formula & space group & lab value & functional & result \\
\hline
Cu₅In & Cmmm & - & DFT-r2SCAN & CIELAB lightness L* 84; a* 13; b* (CIELAB color) 16; C* 21 \\
La₂InGa₂ & Cmmm & - & DFT-r2SCAN & bare intraband plasma frequency ħω_p 3.00 eV; minimum unscreened ħω_p over polarizations 2.49 eV; lowest plasmon frequency 12.58 eV; Q_LSP (−ε′/ε″) at 633 nm 0.02; solar absorptance of an opaque sample 44 %; T_vis of a 10 nm film 22 % \\
CoAg2Zn5 & I4/mmm & - & DFT-r2SCAN & electric field gradient Vzz at Co 2.16 ×10²¹ V/m²; EFG asymmetry parameter η at the Co site 0.05; Co quadrupolar coupling constant CQ (absolute value) 22.0 MHz; frequency of the uppermost Co NQR line 4.71 MHz; electric field gradient Vzz at Ag 1.82 ×10²¹ V/m²; EFG asymmetry parameter η at the Ag site 0.07 \\
Ca₂CdCl₆ & C2/m & - & r2SCAN+rVV10 & Bader partial charge averaged over Ca sites 1.59 e; Bader partial charge averaged over Cd sites 1.22 e; Bader partial charge averaged over Cl sites -0.73 e \\
K3Ag2MgF9 & P4/mmm & - & DFT-r2SCAN & E_f -2.5 eV per atom \\
C₈H₈O₆Zn & C2/c & - & r2SCAN+rVV10 & pressure coefficient of the band gap dE_g/dP -56.7 meV/GPa; calculated band-gap deformation potential dE_g/d ln V 1.60 eV; calculated volume deformation potential of the minimum direct band gap 1.60 eV; inverse volume compressibility 28.2 GPa \\
KNa₂PO₂S₂ & C2 & - & DFT-r2SCAN & n-type DOS effective mass 0.42 mₑ; effective density of states in the conduction band at room temperature 6.7e+18 cm⁻³; energy separation between the two lowest conduction bands 1.36 eV; hole effective mass mh* 2.9 mₑ; valence-band density-of-states effective mass 3.8 mₑ; effective DOS Nv (T = 300 K) 1.9e+20 cm⁻³ \\
Tl₂Cu₃PdF₁₂ & C2 & - & DFT-HSE06 & calculated VBM–CBM gap 3.1 eV \\
Pt₂InSb & P6̄m2 & - & DFT-r2SCAN & real part of the dielectric constant at a wavelength of 633 nm -6.4; ε″(633 nm) 14 \\
Ho₂Se₃ & Fddd & - & r2SCAN+rVV10 & E_f -2.2 eV per atom \\
MoSn₂ & P6₂22 & - & DFT-r2SCAN & first-neighbor distance r(Mo–Mo) 2.76 Å; Mo–Sn nearest-neighbor distance 2.86 Å \\
Ce₃Pt₅Si & Imma & - & DFT-r2SCAN & mean Bader atomic volume of cerium 18.7 Å3; mean Bader atomic volume of platinum 22.7 Å3; mean Bader atomic volume of silicon 10.7 Å3 \\
ZrPd6Sb & P4/mmm & - & DFT-r2SCAN & 4d-projected local density of states at the Fermi level per eV per zirconium atom 0.49; 4d-projected local density of states at the Fermi level per eV per palladium atom 0.33; 5s-projected local density of states at the Fermi level per eV per antimony atom 0.022; 5p-projected local density of states at the Fermi level per eV per antimony atom 1.03 \\
Tl₂IrF₆ & I4/mmm & - & DFT-r2SCAN & volume per atom 18 Å³ per atom \\
Ce₃HfO₇ & Cmcm & - & r2SCAN+U & electric field gradient Vzz at Hf 29.3 ×10²¹ V/m²; EFG asymmetry parameter η at the Hf site 0.01; Hf quadrupolar coupling constant CQ (absolute value) 2388 MHz; frequency of the uppermost Hf NQR line 512 MHz \\
CsCeS₂F & P2₁/m & - & r2SCAN+rVV10 & B/G 2.94; longitudinal acoustic velocity 3.18 km/s; shear sound velocity 1.54 km/s; average acoustic velocity 1.73 km/s; Debye temperature TD 166 K; κ_min 0.36 W/mK \\
Mg₄RhPdSi₂ & P6̄m2 & - & DFT-r2SCAN & volume per atom 17 Å³ per atom \\
Li₅Ni₃Ti₂O₁₀ & P1̄ & - & r2SCAN+U & volume per atom 9 Å³ per atom \\
wurtz-stannite Li₂CdSiS₄ & - & band gap 3.76 eV, band gap 3.76 eV (orthorhombic) & DFT-HSE06 & calculated minimum direct energy gap 3.89 eV; calculated band-gap energy (incl. SOC) 3.87 eV \\
Mo2Rh3Pt3 & P-6m2 & - & DFT-r2SCAN & real part of the dielectric constant at a wavelength of 633 nm 6.4; ε″(633 nm) 44 \\
Ca₂Fe₃O₈ & P1̄ & - & r2SCAN+U & max. atomic-sphere spin moment ms 3.63 Bohr magnetons \\
TlBi₂ScO₆ & R3 & - & DFT-r2SCAN & basal-plane hole effective mass 2.9 mₑ; c-axis hole mass mh,c 3.7 mₑ \\
La₃ScMg₂ & P4/mmm & - & DFT-r2SCAN & electric field gradient Vzz at Sc 1.54 ×10²¹ V/m²; EFG asymmetry parameter η at the Sc site 0.00; Sc quadrupolar coupling constant CQ (absolute value) 8.18 MHz; frequency of the uppermost Sc NQR line 1.75 MHz; electric field gradient Vzz at Mg -0.29 ×10²¹ V/m²; EFG asymmetry parameter η at the Mg site 0.00 \\
SbSiSe₃ & R3̄ & - & r2SCAN+rVV10 & single-crystal elastic constant C11 81.4 GPa; single-crystal elastic constant C12 31.9 GPa; single-crystal elastic constant C13 11.9 GPa; single-crystal elastic constant C33 29.5 GPa; single-crystal elastic constant C44 9.0 GPa; single-crystal elastic constant C14 -0.1 GPa \\